Calculated properties

cubic Tl3VO4 [#198] by r2SCAN meta-GGA → ΔE_f -1.7 eV per atom
monoclinic Na2CaSiO4 [#7] by r2SCAN meta-GGA → ΔE_f -2.7 eV per atom
Al2Ge2O5(OH)4 [P1] by r2SCAN+rVV10 → ΔE_f -2.0 eV per atom
orthorhombic LiAu3S2 [#72] by r2SCAN+rVV10 → ΔE_f -0.4 eV per atom
monoclinic Ti2N2BrF [#11] by r2SCAN+rVV10 → ΔE_f -2.1 eV per atom
trigonal CdAs2O6 [#162] by r2SCANh → ΔE_f -1.4 eV per atom
tetragonal Y2AuIn [#123] by DFT (PBE) → ΔE_f -0.7 eV per atom
tetragonal LiAlF4 [#119] by r2SCAN meta-GGA → ΔE_f -3.6 eV per atom
cubic CrWF6 [#225] by r2SCAN meta-GGA → ΔE_f -2.6 eV per atom
spinel FeCr2S4 [#227] by DFT (PBE) → ΔE_f -0.6 eV per atom [observed: formation enthalpy -488 kJ/mol (at 298 K, by galvanic cell measurements)]
orthorhombic BiSb3S6 [#26] by r2SCAN+D4 → ΔE_f -0.3 eV per atom
CuPdF4 [Cc] by r2SCANh → ΔE_f -1.7 eV per atom